Calculated properties

With HSE06, we obtain for bixbyite Al2O3 (Ia-3) a highest vibration at Γ, without the longitudinal shift, in HSE06 of 826 cm⁻¹, a strength of the strongest infrared line in HSE06 of 2177 km/mol per formula unit, a strength per volume of all the infrared lines in HSE06 of 91.84 km/mol per Å³, a share of the strongest infrared line in the strength of all, in HSE06 of 54 % and a frequency of the strongest infrared line in HSE06 of 551 cm⁻¹. Experimentally, Al2O3 (corundum, R-3c) has a highest zone-centre phonon of 751 cm⁻¹ (ceramic, Raman backscattering). With HSE06+D3, we obtain for trigonal Tl₂O (P3̄m1) a highest vibration at Γ, without the longitudinal shift, in HSE06 of 298 cm⁻¹, a share of the strongest infrared line in the strength of all, in HSE06 of 52 %, a strength of the strongest infrared line in HSE06 of 1158 km/mol per formula unit and a strength per volume of all the infrared lines in HSE06 of 33.58 km/mol per Å³. Calculations on tetragonal Ag₂ZnGeS₄ (I4̄2m) with HSE06 yield a highest vibration at Γ, without the longitudinal shift, in HSE06 of 384 cm⁻¹, a strength of the strongest infrared line in HSE06 of 732 km/mol per formula unit, a strength per volume of all the infrared lines in HSE06 of 11.28 km/mol per Å³, a share of the strongest infrared line in the strength of all, in HSE06 of 37 % and a frequency of the strongest infrared line in HSE06 of 362 cm⁻¹. Calculations on monoclinic Ca₂Ni₃O₈ (C2/m) with HSE06 yield a highest vibration at Γ, without the longitudinal shift, in HSE06 of 702 cm⁻¹, a scattering efficiency of the strongest Raman line above 50 cm⁻¹ in HSE06 of 799.8 10⁻⁹ per cm and steradian, a scattering efficiency of all the Raman lines above 50 cm⁻¹, longitudinal ones aside, in HSE06 of 2630.0 10⁻⁹ per cm and steradian, a share of the strongest Raman line in the spectrum's area, in HSE06 of 30 % and a frequency of the strongest Raman line in HSE06 of 702 cm⁻¹. Calculations on orthorhombic Cu₂ZnBSe₃Cl (Pmn2₁) with HSE06 yield a highest vibration at Γ, without the longitudinal shift, in HSE06 of 756 cm⁻¹, a strength of the strongest infrared line in HSE06 of 795 km/mol per formula unit, a strength per volume of all the infrared lines in HSE06 of 11.73 km/mol per Å³, a share of the strongest infrared line in the strength of all, in HSE06 of 42 % and a frequency of the strongest infrared line in HSE06 of 695 cm⁻¹. Calculations on orthorhombic BaSrCeO₄ (Pmc2₁) with HSE06 yield a highest vibration at Γ, without the longitudinal shift, in HSE06 of 576 cm⁻¹, a strength of the strongest infrared line in HSE06 of 1060 km/mol per formula unit, a strength per volume of all the infrared lines in HSE06 of 46.80 km/mol per Å³ and a share of the strongest infrared line in the strength of all, in HSE06 of 19 %. Calculations on trigonal AgCrP₂S₆ (P3̄1c) with HSE06+D3 (remark: relaxed again to a c axis 8% shorter than its try's) yield a highest vibration at Γ, without the longitudinal shift, in HSE06 of 602 cm⁻¹, a share of the strongest infrared line in the strength of all, in HSE06 of 58 %, a strength of the strongest infrared line in HSE06 of 1597 km/mol per formula unit, a strength per volume of all the infrared lines in HSE06 of 14.16 km/mol per Å³ and a frequency of the strongest infrared line in HSE06 of 588 cm⁻¹. Experimentally, AgCrP2S6 (P2/c) has a highest zone-centre phonon of 656.8 cm⁻¹ (Raman scattering). With HSE06, we obtain for orthorhombic Mg₆ZrS₈ (Cmmm) a highest vibration at Γ, without the longitudinal shift, in HSE06 of 364 cm⁻¹, a strength of the strongest infrared line in HSE06 of 2606 km/mol per formula unit, a strength per volume of all the infrared lines in HSE06 of 34.12 km/mol per Å³, a share of the strongest infrared line in the strength of all, in HSE06 of 27 % and a frequency of the strongest infrared line in HSE06 of 240 cm⁻¹. Calculations on CaAl2SiS6 (Cccm) with HSE06 yield a highest vibration at Γ, without the longitudinal shift, in HSE06 of 594 cm⁻¹, a scattering efficiency of the strongest Raman line above 50 cm⁻¹ in HSE06 of 455.8 10⁻⁹ per cm and steradian, a scattering efficiency of all the Raman lines above 50 cm⁻¹, longitudinal ones aside, in HSE06 of 1208.4 10⁻⁹ per cm and steradian, a share of the strongest Raman line in the spectrum's area, in HSE06 of 38 % and a frequency of the strongest Raman line in HSE06 of 405 cm⁻¹. Calculations on CaTi2O2N2 (R-3m) with HSE06 yield a highest vibration at Γ, without the longitudinal shift, in HSE06 of 865 cm⁻¹, a strength of the strongest infrared line in HSE06 of 5901 km/mol per formula unit, a strength per volume of all the infrared lines in HSE06 of 134.47 km/mol per Å³, a share of the strongest infrared line in the strength of all, in HSE06 of 51 % and a frequency of the strongest infrared line in HSE06 of 526 cm⁻¹. Calculations on Na3CrF6 (P21/c) with HSE06 yield a highest vibration at Γ, without the longitudinal shift, in HSE06 of 554 cm⁻¹, a strength of the strongest infrared line in HSE06 of 410 km/mol per formula unit, a strength per volume of all the infrared lines in HSE06 of 16.31 km/mol per Å³, a share of the strongest infrared line in the strength of all, in HSE06 of 20 % and a frequency of the strongest infrared line in HSE06 of 508 cm⁻¹. With HSE06+D3, we obtain for monoclinic Y₆BeI₁₂ (Pm) (remark: relaxed again to a c axis 6% shorter than its try's) a highest vibration at Γ, without the longitudinal shift, in HSE06 of 599 cm⁻¹, a share of the strongest infrared line in the strength of all, in HSE06 of 27 %, a strength of the strongest infrared line in HSE06 of 402 km/mol per formula unit, a strength per volume of all the infrared lines in HSE06 of 2.37 km/mol per Å³ and a frequency of the strongest infrared line in HSE06 of 599 cm⁻¹. Calculations on orthorhombic KO₂ (Immm) with HSE06+D3 yield a highest vibration at Γ, without the longitudinal shift, in HSE06 of 1291 cm⁻¹, a scattering efficiency of the strongest Raman line above 50 cm⁻¹ in HSE06 of 294.4 10⁻⁹ per cm and steradian, a share of the strongest Raman line in the spectrum's area, in HSE06 of 63 %, a scattering efficiency of all the Raman lines above 50 cm⁻¹, longitudinal ones aside, in HSE06 of 468.1 10⁻⁹ per cm and steradian and a frequency of the strongest Raman line in HSE06 of 115 cm⁻¹. As measured, KO2 (I4/mmm) has a highest zone-centre phonon of 1141 cm⁻¹ (300 K, Raman). With HSE06+D3, we obtain for Be3BrCl5 (Pna21) a highest vibration at Γ, without the longitudinal shift, in HSE06 of 711 cm⁻¹, a share of the strongest infrared line in the strength of all, in HSE06 of 56 %, a strength of the strongest infrared line in HSE06 of 1768 km/mol per formula unit, a strength per volume of all the infrared lines in HSE06 of 15.55 km/mol per Å³ and a frequency of the strongest infrared line in HSE06 of 502 cm⁻¹. Calculations on rhombohedral ZnNi₃F₈ (R3̄) with HSE06 yield a highest vibration at Γ, without the longitudinal shift, in HSE06 of 452 cm⁻¹, a strength of the strongest infrared line in HSE06 of 1116 km/mol per formula unit, a strength per volume of all the infrared lines in HSE06 of 21.44 km/mol per Å³, a share of the strongest infrared line in the strength of all, in HSE06 of 42 % and a frequency of the strongest infrared line in HSE06 of 338 cm⁻¹. Calculations on MgTiN2 (Fd-3m) with HSE06 yield a highest vibration at Γ, without the longitudinal shift, in HSE06 of 715 cm⁻¹. With HSE06, we obtain for K3Bi2InS6 (P-3m1) a highest vibration at Γ, without the longitudinal shift, in HSE06 of 282 cm⁻¹, a strength of the strongest infrared line in HSE06 of 2236 km/mol per formula unit, a strength per volume of all the infrared lines in HSE06 of 19.04 km/mol per Å³, a share of the strongest infrared line in the strength of all, in HSE06 of 38 % and a frequency of the strongest infrared line in HSE06 of 128 cm⁻¹. With HSE06, we obtain for trigonal Li₂Ba₃Zr(PO₄)₄ (P3̄) a highest vibration at Γ, without the longitudinal shift, in HSE06 of 1210 cm⁻¹, a strength of the strongest infrared line in HSE06 of 6331 km/mol per formula unit, a strength per volume of all the infrared lines in HSE06 of 53.19 km/mol per Å³, a share of the strongest infrared line in the strength of all, in HSE06 of 32 % and a frequency of the strongest infrared line in HSE06 of 989 cm⁻¹. Calculations on hexagonal KF (P6₃/mmc) with HSE06 yield a highest vibration at Γ, without the longitudinal shift, in HSE06 of 262 cm⁻¹, a strength of the strongest infrared line in HSE06 of 190 km/mol per formula unit, a strength per volume of all the infrared lines in HSE06 of 7.57 km/mol per Å³, a share of the strongest infrared line in the strength of all, in HSE06 of 65 % and a frequency of the strongest infrared line in HSE06 of 168 cm⁻¹. In experiments on KF (Fm-3m), the highest zone-centre phonon is 185.8 cm⁻¹. With HSE06, we obtain for 3R-AgCrO₂ a highest vibration at Γ, without the longitudinal shift, in HSE06 of 655 cm⁻¹, a strength of the strongest infrared line in HSE06 of 1678 km/mol per formula unit, a strength per volume of all the infrared lines in HSE06 of 47.71 km/mol per Å³, a share of the strongest infrared line in the strength of all, in HSE06 of 74 % and a frequency of the strongest infrared line in HSE06 of 484 cm⁻¹. Calculations on ZnGa2GeP4 (I-42m) with HSE06 yield a highest vibration at Γ, without the longitudinal shift, in HSE06 of 397 cm⁻¹, a strength of the strongest infrared line in HSE06 of 912 km/mol per formula unit, a strength per volume of all the infrared lines in HSE06 of 14.41 km/mol per Å³, a share of the strongest infrared line in the strength of all, in HSE06 of 39 % and a frequency of the strongest infrared line in HSE06 of 364 cm⁻¹. Calculations on cubic Si₂OBr₆ (Pa3̄) with HSE06+D3 (remark: relaxed again to an a axis 10% shorter than its try's) yield a highest vibration at Γ, without the longitudinal shift, in HSE06 of 1146 cm⁻¹. Calculations on rhombohedral BaMn₂V₂O₈ (R3̄) with HSE06 yield a highest vibration at Γ, without the longitudinal shift, in HSE06 of 979 cm⁻¹, a strength of the strongest infrared line in HSE06 of 5558 km/mol per formula unit, a strength per volume of all the infrared lines in HSE06 of 57.83 km/mol per Å³, a share of the strongest infrared line in the strength of all, in HSE06 of 55 % and a frequency of the strongest infrared line in HSE06 of 732 cm⁻¹. Calculations on rhombohedral ZrSnO₃ (R3̄) with HSE06+D3 yield a highest vibration at Γ, without the longitudinal shift, in HSE06 of 689 cm⁻¹, a share of the strongest infrared line in the strength of all, in HSE06 of 39 %, a strength of the strongest infrared line in HSE06 of 2386 km/mol per formula unit and a strength per volume of all the infrared lines in HSE06 of 74.53 km/mol per Å³.